Experimentally, CuSCN (phase not stated) has a band gap of 3.4 eV (p-type). CuSCN in Pbca (on the r2SCAN structure) was studied in DD-RSH-CAM with spin-orbit coupling, where its calculated VBM–CBM gap equals 4.90 eV.
Within B3LYP, PbO-type iron monoselenide is found to have a Fe spin moment of 3.29 μ_B.
Within LDA, NaCeP₂Se₆ in P2₁/c is found to have a magnetic moment per atom of 0.10 μB/atom.
Experimentally, GaS (P63/mmc) has a bulk modulus of 37 GPa. Within BEEF-vdW, Reuss's bound, as under hydrostatic pressure, beta-gallium monosulfide is found to have a K0 of 20 GPa.
Measurements on Be4B (P4/nmm) find a formation enthalpy of -18.8 kcal/mol (298 K). Within r²SCAN+D4, tetraberyllium boride in P4/nmm is found to have a ΔHf of -0.02 eV atom⁻¹.
Measurements on CeWO4Cl (Pc) find a volume of 15.78 Å³/atom (298 K, diffraction). CeWO₄Cl in Pc was studied in MS2, where its V/N equals 15.8 Å³/atom.
Within r²SCAN0, iron thiophosphate in C2/m is found to have a magnetic moment per atom of 0.80 μB/atom.
Within B3LYP, lutetium nickel borocarbide in I4/mmm is found to have a magnetic moment per atom of 0.00 μB/atom.